crystal; symmetry; system; observed; functional; calculated minimum direct band gap [eV]
spinel ZnCr2S4; Fd-3m; -; -; r2SCAN0; 2.86
yellow-phase CsSnI3; Pnma; on the r2SCAN+rVV10 structure; -; G0W0 from r2SCAN; 3.46
AgAsSe2; R-3m, no. 166; -; AgAsSe2 (rocksalt (B1), Fm-3m): band gap 0.9 eV; PBE0; 1.68
zinc phosphorus trisulfide; C2/m, no. 12; -; -; HSEsol; 3.54
rock-salt silver bromide; -; geometry optimized with r2SCAN; AgBr (phase not stated): smallest direct gap 4.44 eV (4.2 K, exciton peak plus binding energy, optical absorption); HISS; 4.40
monoclinic copper(II) fluoride; -; -; -; r2SCAN meta-GGA; 1.52
beta-gallium oxide; -; -; smallest direct gap 4.9 eV (β, ARPES); r2SCANh; 4.05
Sr2Si5N8; Pmn21, no. 31; -; optical gap 4.4 eV (approximate, reflection spectrum); r2SCAN0; 5.58
KAsSe2; Cc, no. 9; geometry from r2SCAN plus rVV10 nonlocal correlation; -; DD-RSH-CAM with spin-orbit coupling; 2.94
Sr2AlNbO6; Fm-3m; -; -; DFT (PBEsol); 3.06
orthorhombic yttrium orthoferrite; -; DFT+U geometry obtained with the r2SCAN functional; band gap 2.58 eV; LC-ωPBE; 8.92
Ba2BiInS5; Cmc21; -; -; r2SCAN0; 3.74
skutterudite CeFe4P12; -; geometry optimized with r2SCAN; band gap 0.1 eV (filled skutterudite, NMR); PBE0; 2.21
alpha-vanadium pentoxide; -; -; smallest direct gap 2.3 eV (powder, diffuse reflectance); HSE06+D3; 3.87
BaPd(IO3)4; P1, no. 1; -; band gap 1.97 eV (UV-vis diffuse reflectance); r2SCAN0; 5.06
diaspore (aluminum oxyhydroxide); -; -; -; r2SCAN+D3; 6.72
calcium iodide; P-3m1, no. 164; geometry from r2SCAN plus rVV10 nonlocal correlation; -; HISS; 5.63
Ba4Ga4SnSe12; P-421c, no. 114; -; band gap 2.16 eV (tetragonal); vdW-DF-cx; 1.34
cobalt(II) fluoride; P42/mnm, no. 136; -; -; revPBE; 0.79
NaInTe2; I4/mcm; -; -; r2SCAN meta-GGA; 1.15
zinc-blende indium phosphide; F-43m, no. 216; geometry from r2SCAN plus rVV10 nonlocal correlation; band gap 1.34 eV (zincblende, 300 K, direct); HSE06 hybrid DFT; 1.42
RbPSe6; Pca21, no. 29; geometry from r2SCAN plus rVV10 nonlocal correlation; -; DD-r2SCANH with spin-orbit coupling; 2.93
orthorhombic perovskite strontium hafnate; Pnma, no. 62; geometry optimized with r2SCAN; SrHfO3 (Pnma): band gap 6.1 eV (film, spectroscopic ellipsometry); r2SCAN0; 7.01
olivine lithium nickel phosphate; -; -; optical gap 5.1 eV (powder, main absorption edge in diffuse reflectance); r2SCAN0; 7.62